orthorhombic B2CoFe2Pt(110) surface in Fmm2, #42, 7.4 Å thick film by HSE06 (remark: doubtful: it includes the strain energy of another functional's geometry) → surface energy σ 1.8 J/m^2
monoclinic PdZn8Zr3 in Cm, #8, neutral zinc vacancy (VZn) (site 1 of 4), 36-atom cell, μi = μi(pure element) by HSE06 (remark: doubtful: it includes the strain energy of another functional's geometry) → formation energy 0.9 eV
Co3Fe2, (0001)-oriented film, film thickness ~10 Å, {111}-oriented with respect to the parent cubic axes, Ni in place of the outermost Fe by PBEsol → total magnetic moment per atom 1.3 μB per atom
tetragonal O4SeSr(001) surface in I41/a, #88, 9.1 Å thick film by LDA → E_vac − E_VBM 7.4 eV
monoclinic ordered Mg0.375Cd0.625Te in Pm, #6, bismuth atom occupying a tellurium lattice site (BiTe) (site 4 of 8), 1/16 substitution by HSE06 → computed largest Eg near the Fermi energy 0.951 eV, computed HOMO-LUMO energy gap ΔEHL 0.000 eV, total spin magnetic moment of the cell 1 μ_B, highest spin moment of any atom 0.320 μ_B
Pb5Se2Te3 in I4/mmm, (100) surface, 8.9 Å film by mBEEF (remark: doubtful: it includes the strain energy of another functional's geometry) → surface energy σ 0.2 J/m^2
orthorhombic Ca2CdSb2(001) surface in Pnma, #62, 8.7 Å thick film by AM05 → E_vac − E_VBM 2.9 eV
C-type Er2O7Si2 by PBEsol → highest spin moment of any atom 2.882 μ_B [experiment: ordered moment 6.61 μB (for Er, at 0.32 K, by neutron diffraction, on a powder)]